Computed values

## rutile-type silicon dioxide, +2% uniaxial strain along [110], other dimensions held
GLLB-SC results
calculated smallest direct gap: 8.336 eV
experiment: unstrained SiO2 (P42/mnm): optical gap = 8.75 eV (single crystal, 290 K, optical absorption threshold)

## tetragonal LaVO4 (I41/amd)
r²SCAN results
calculated smallest direct gap: 3.415 eV

## rock-salt CsCl (Fm-3m)
GW (G₀W₀@PBE) results
calculated smallest direct gap: 7.644 eV
experiment: CsCl (Pm-3m): band gap = 8.3 eV

## hexagonal lithium peroxide (P63/mmc, no. 194)
GLLB-SC results
calculated smallest direct gap: 4.407 eV
experiment: optical gap = 3.0 eV (powder, 295 K, UV/Vis diffuse reflectance)

## Ge2STe (R3m), +1% biaxial strain in the (0001) plane, other dimensions held
rev-vdW-DF2 results
calculated smallest direct gap: 0.640 eV

## InP (indium(III) phosphide), +2% uniaxial strain along [111], other dimensions held
GW (G₀W₀@PBE) results
calculated smallest direct gap: 1.007 eV
experiment: unstrained InP (cubic (-43m), F-43m): band gap = 1.35 eV

## AlSb (aluminum antimonide), +5.4% shear strain between [001] and [110]
GW (G₀W₀@PBE) results
calculated smallest direct gap: 1.984 eV
experiment: unstrained AlSb (F-43m): smallest direct gap = 2.22 eV (300 K, optical)

## KLiSe (potassium lithium selenide) (P4/nmm, no. 129)
PBEsol results
calculated smallest direct gap: 2.606 eV

## 3C-silicon carbide, -3.6% biaxial strain in the (001) plane
LDA results
calculated smallest direct gap: 4.551 eV
experiment: unstrained SiC (3C, F-43m): smallest direct gap = 6.0 eV (298 K)

## ceria (cerium(IV) oxide), +1% uniaxial strain along [111]
HSE06 results
calculated smallest direct gap: 3.731 eV
experiment: unstrained CeO2 (cubic fluorite, Fm-3m): smallest direct gap = 3.27 eV (powder, UV-vis absorption)

## half-Heusler LiMgP
HSE06 results
calculated smallest direct gap: 3.357 eV

## rock-salt BaS (Fm-3m), +0.5% biaxial strain in the (001) plane
PBE+D3 results
calculated smallest direct gap: 2.467 eV
experiment: unstrained BaS (NaCl structure, Fm-3m): smallest direct gap = 3.94 eV (2 K, at X)

## chalcopyrite-type LiPN2
HSE06@PBE results
calculated smallest direct gap: 5.967 eV

## tetragonal lead titanium oxide (P4mm, no. 99), +2.4% biaxial strain in the (001) plane, other dimensions held
PW91+SOC results
remark: doubtful: it relaxed to a cell whose proportions differ from the given one's by over 8%
calculated smallest direct gap: 2.823 eV

## ordered Ga0.5Al0.5Sb (P-4m2, no. 115), +1.2% biaxial strain in the (001) plane
HSE06@PBE results
calculated smallest direct gap: 0.909 eV

## antifluorite sodium selenide, at 0.5 GPa
mBJ results
calculated smallest direct gap: 4.396 eV

## Mg2SiO4 (magnesium orthosilicate) (Fd-3m, no. 227), +0.8% biaxial strain in the (001) plane
HSE06@PBE results
calculated smallest direct gap: 6.824 eV
experiment: unstrained Mg2SiO4 (forsterite, olivine, Pnma): band gap = 8.8 eV (approximate)

## C (carbon) (Fd-3m, no. 227), +0.8% uniaxial strain along [001]
PBE0@PBE results
calculated smallest direct gap: 7.530 eV
experiment: unstrained C (Fd-3m): smallest direct gap = 7.3 eV (ultraviolet reflectance with Kramers-Kronig analysis)

## wurtzite ZnO (P63mc), +2.25% uniaxial strain along [0001], other dimensions held
PBE0@PBE results
calculated smallest direct gap: 3.234 eV
experiment: unstrained ZnO (wurtzite, P63mc): band gap = 3.2 eV

## cubic BAs (F-43m), at 6 GPa
GFN1-xTB (tight binding) results
calculated smallest direct gap: 3.608 eV
experiment: BAs (zinc blende, F-43m) at ambient pressure: smallest direct gap = 4.12 eV (300 K, spectroscopic ellipsometry)

## hafnium nickel tin half-Heusler
PBEsol results
calculated smallest direct gap: 1.078 eV

## BN (boron nitride) (F-43m, no. 216), +1.5% uniaxial strain along [110]
PBE results
calculated smallest direct gap: 8.499 eV
experiment: BN (hexagonal (layered), P63/mmc): smallest direct gap = 6.42 eV (film, 300 K, photocurrent excitation spectroscopy)

## In2AlSb3 (Imm2)
revTPSS results
calculated smallest direct gap: 0.471 eV

## LiPGeO4 (I-4)
WC results
calculated smallest direct gap: 3.077 eV

## β-strontium cyanamide, +0.8% biaxial strain in the (0001) plane
PBEsol results
calculated smallest direct gap: 4.124 eV

## CaF2 (calcium fluoride) (Fm-3m, no. 225)
PW91 results
calculated smallest direct gap: 7.709 eV
experiment: smallest direct gap = 12.1 eV (far-UV reflectance)

## PbFCl-type CaFCl, -3% biaxial strain in the (001) plane
optB88-vdW results
calculated smallest direct gap: 5.769 eV

## cubic zinc(II) sulfide, +1% uniaxial strain along [111]
GW (G₀W₀@PBE) results
calculated smallest direct gap: 3.313 eV
experiment: unstrained ZnS (zinc blende, F-43m): band gap = 3.7 eV

## B2NP (P-4m2, no. 115), -1% uniaxial strain along [001]
GFN1-xTB (tight binding) results
calculated smallest direct gap: 3.325 eV

## half-Heusler HfPtGe, +2% biaxial strain in the (110) plane
GW (G₀W₀@PBE) results
calculated smallest direct gap: 1.252 eV

## CdF2 (cadmium(II) fluoride) (P42/mnm, no. 136)
r²SCAN results
calculated smallest direct gap: 3.533 eV
experiment: CdF2 (Fm-3m): smallest direct gap = 8.7 eV

## antifluorite potassium selenide, on the lattice of K2S
GW (G₀W₀@PBE) results
calculated smallest direct gap: 4.203 eV